At the PET-MAD-S 1.6 (machine-learned potential) level, trigonal MgYAu2Cd2 (P-3m1, trigonal) (under biaxial strain of +1% in the (0001) plane) shows a cell volume per atom of 21 Å³ per atom.
At the GGA-PBEsol level, orthorhombic CsTlTaSI5 (Imm2, orthorhombic) shows a cell volume per atom of 38 Å³ per atom.
At the GGA-PBEsol level, monoclinic WAlO4 (C2/m, monoclinic) (under biaxial strain of -1% in the (010) plane) shows a cell volume per atom of 10 Å³ per atom. In the lab, unstrained WAlO4 (C2/m) shows a volume of 9.78 Å³/atom (diffraction).
According to r2SCAN+rVV10, tetragonal Sn3Te (P4/mmm, tetragonal) has a cell volume per atom of 29 Å³ per atom.
At the rVV10 level, HfZrTiSe5S (Cm) shows a cell volume per atom of 24 Å³ per atom.
According to SevenNet-l3i5 (machine-learned potential), orthorhombic Pb2MgSSe2 (Imm2, orthorhombic) has a cell volume per atom of 26 Å³ per atom.
According to HSE06, monoclinic Al2Si2O7 (C2/m, monoclinic) has a cell volume per atom of 10 Å³ per atom.
According to r2SCAN+SOC, tetragonal NbCu3 (P4/nmm, tetragonal) has a cell volume per atom of 13 Å³ per atom.
According to PET-OMat-S+D3(BJ) (machine-learned potential), tetragonal Ca4AsBiO (I4mm, tetragonal) has a cell volume per atom of 24 Å³ per atom.
At the SevenNet-l3i5 (machine-learned potential) level, TaNiRhZn (I-4m2) (remark: doubtful: it relaxed to a cell whose proportions differ from the given one's by over 8%) shows a cell volume per atom of 14 Å³ per atom.
According to LDA, trigonal WMo3Se4Te4 (P3m1, trigonal) has a cell volume per atom of 21 Å³ per atom.
According to PET-MAD-S 1.6 (machine-learned potential), Ni2In-type dimagnesium silicide has a cell volume per atom of 19 Å³ per atom. In experiments on Mg2Si (Fm-3m), the volume is 21.34 Å³/atom (diffraction).